monoclinic TiNiGeSi (space group Pm, No. 6), (001) biaxial strain, ε∥ = +1.6%, ε⊥ = 0
functional: MACE-MPA-0 (machine-learned potential)
strain-induced change in total energy: 5.520 meV per atom
direction-averaged in-plane stress σip (positive for tension): 3.720 GPa

monoclinic Ti3NbB4 (space group Pm, No. 6), (010) plane strained biaxially by -2.4%
functional: r²SCAN
computed band gap Eg: 0.00 eV

tetragonal GeVCSn (space group P-4m2, No. 115)
functional: PBE
density of states N(E) averaged over approximately EF ± 0.2 eV: 0.587 states/eV per atom
spin polarization ratio near the Fermi energy: 26.56 %
largest local magnetic moment (spin contribution): 0.916 μB

monoclinic GeHf3O8 (space group C2, No. 5), +1.12% shear, axes [001] and [010]
functional: PBEsol
avg. NN distance rNN: 1.851 Å
minimum first-shell distance around O: 1.745 Å
distance from O to its farthest first-shell neighbor: 1.940 Å

orthorhombic Fe2Ge3Si (space group Fmm2, No. 42), +4.5% shear, axes [001] and [010]
functional: PBE
total magnetic moment per atom: 0.00 μB/atom

tetragonal CrVHfN3 (space group I4mm, No. 107)
functional: PBEsol
remark: doubtful
ΔEf: -1.22 eV atom⁻¹

cubic Zn3P2 (space group Pn-3m, No. 224)
functional: PBEsol
ΔEf: 0.01 eV atom⁻¹
lab value: Zn3P2 (P42/nmc): formation enthalpy -159.1 kJ/mol, or -0.32969 eV/atom (298 K)

Lu2NbVO8 (space group I-4)
functional: SevenNet-0 (machine-learned potential)
elastic modulus C44: 37.77 GPa
isotropic Poisson ratio (VRH): 0.387
longitudinal sound speed in the polycrystalline material: 5.143 km s⁻¹
transverse elastic wave velocity in the polycrystal: 2.212 km s⁻¹
Debye temperature from elastic constants: 326.1 K

cubic Al3GaP4 (space group P-43m, No. 215), (111) plane strained biaxially by -1.6%
functional: PBE
orientationally averaged effective hole mass (harmonic average): 0.322 mₑ
strain-induced change in total energy: 6.440 meV per atom
direction-averaged in-plane stress σip (positive for tension): -3.184 GPa

EuScAl8 (space group C2/m), -2.25% uniaxial strain along [010], other dimensions held
functional: LDA
total magnetic moment per atom: 0.68 μB/atom

hexagonal MoWSe4 (space group P-6m2, No. 187)
functional: HSE06@PBE
computed band gap Eg: 1.32 eV
lab value: Mo0.5W0.5Se2 (monolayer, P63/mmc): optical gap 1.57 eV (monolayer, 300 K, photoluminescence)

ZrSnSe4, sheet
functional: LDA
lattice parameter a: 3.680 Å
b lattice parameter: 6.636 Å
avg. NN distance rNN: 2.663 Å
z_max − z_min of the atomic positions: 3.177 Å

trigonal LaYO3 (space group P-3m1, No. 164), (0001) plane strained biaxially by +3%
functional: PBE0@PBE
computed smallest direct gap: 6.337 eV

SnSi5C6 (space group P3m1), +1.5% uniaxial strain along [11-20]
functional: LDA
CBM effective mass: 0.41 mₑ

MnCo (space group Pm-3m)
functional: PBE
density of states N(E) averaged over approximately EF ± 0.2 eV: 0.874 states/eV per atom
mean Fermi velocity ⟨vF⟩: 3.266 10⁵ m/s
spin polarization ratio near the Fermi energy: 82.98 %
G_Hill: 103.4 GPa
E_Hill: 263.8 GPa
elastic modulus C11: 295.4 GPa

hexagonal K5AgS3 (space group P-62m, No. 189)
functional: LDA
ΔEf: -0.92 eV atom⁻¹

ilmenite CdSnO3 (space group R-3), at 3 GPa
functional: HSE06@PBE
computed smallest direct gap: 2.920 eV
lab value: CdSnO3 (ilmenite, R-3) at ambient pressure: band gap 3.07 eV

trigonal Ga4TeSe3 (space group P3m1, No. 156)
functional: SevenNet-0+D3(BJ) (machine-learned potential)
ΔEf: -0.50 eV atom⁻¹

tetragonal Sr2ZrSnO6 (space group P4mm, No. 99)
functional: SevenNet-l3i5+D3(BJ) (machine-learned potential)
volume: 14.1 Å³/atom

K2WBr3I3 (space group R3m)
functional: PBEsol
ρ: 4.750 g/cm^3
avg. NN distance rNN: 2.839 Å
lattice parameter a: 7.645 Å
cell length c: 18.29 Å
average distance from the W site to its 6 nearest neighbors: 2.615 Å

hexagonal In2GaAlSe6 (space group P-6m2, No. 187)
functional: PBE+D3
volume: 25.1 Å³/atom

GeSb2Te4, 2D sheet, +1% in-plane biaxial strain
functional: WC
remark: doubtful
conduction band minimum below the vacuum level: 4.53 eV

trigonal Sn5Ge7 (space group P3, No. 143), +1.2% shear, axes [0001] and [11-20]
functional: PET-OMat-S (machine-learned potential)
strain-induced change in total energy: 0.299 meV per atom
shear component of the stress tensor: 0.295 GPa

tetragonal AlAg (space group P4/mmm, No. 123)
functional: PET-OMAD-S (machine-learned potential)
elastic modulus C44: 34.97 GPa
isotropic Poisson ratio (VRH): 0.351
longitudinal sound speed in the polycrystalline material: 4.522 km s⁻¹
transverse elastic wave velocity in the polycrystal: 2.166 km s⁻¹
Debye temperature from elastic constants: 286.2 K

monoclinic Hf2GeSiO8 (space group Pm, No. 6)
functional: PBEsol
orientationally averaged effective hole mass (harmonic average): 1.745 mₑ

LiSbO3 (space group R-3)
functional: r²SCAN
remark: without LO-TO splitting
maximum zone-center phonon frequency (no LO-TO splitting): 659 cm⁻¹

tetragonal HfZrO4 (space group P-4m2, No. 115)
functional: SevenNet-l3i5+D3(BJ) (machine-learned potential)
volume: 11.3 Å³/atom

monoclinic Zn2Al5 (space group C2/m, No. 12), (001) plane strained biaxially by +3%
functional: PBE
density of states N(E) averaged over approximately EF ± 0.2 eV: 0.383 states/eV per atom
direction-averaged in-plane stress σip (positive for tension): 3.426 GPa

zinc-blende AlP (space group F-43m, No. 216)
functional: PBE
CBM effective mass: 0.33 mₑ

trigonal GaB5P6 (space group P31m, No. 157)
functional: PBE
remark: doubtful
static dielectric constant: 10.1

orthorhombic Mg3Cd2Zn3S8 (space group Cmm2, No. 35), constrained to the Mg3Cd2Zn3Se8 lattice
functional: PBE+D3(BJ)
CBM effective mass: 0.18 mₑ

trigonal SnGePb4 (space group P3m1, No. 156), P = 0.5 GPa
functional: MACE-MPA-0 (machine-learned potential)
volume: 37.1 Å³/atom